Computed values

When As3 Fe4 Nb4 Sb1 [P$\bar{4}$3m, no. 215] is calculated with revTPSS, the average volume per atom is 16 Å³/atom.
We ran SevenNet-l3i5 (machine-learned potential) on Ti$_2$RuAl intermetallic [P4/mmm, no. 123] and found that its average volume per atom is 15 Å³/atom.
When As2 C1 Li2 [I4/mmm, no. 139] is calculated with DFT (r2SCAN), the average volume per atom is 27 Å³/atom.
When 2H delafossite CuGaO$_2$ is calculated with PET-MAD-S 1.6 (machine-learned potential), the average volume per atom is 11 Å³/atom. In experiments on CuGaO2 (R-3m), the volume is 11.32 Å³/atom (diffraction).
When thallium lutetium sulfide (TlLuS$_2$) [R$\bar{3}$m, no. 166] is calculated with DFT (PBE), the average volume per atom is 25 Å³/atom.
We ran DFT (PBEsol) on fcc Ba and found that its average volume per atom is 59 Å³/atom. When Ba (Im-3m) is measured, the volume is 62.50 Å³/atom (5 K, diffraction).
When Pb [Fm-3m] is calculated with SevenNet-0 (machine-learned potential), the average volume per atom is 32 Å³/atom. In the lab, Pb (Fm-3m) shows a volume of 30.33 Å³/atom (diffraction).
We ran DFT (PBEsol) on NiAs-type LaI and found that its average volume per atom is 31 Å³/atom. Experiment gives it a volume of 32.46 Å³/atom (diffraction).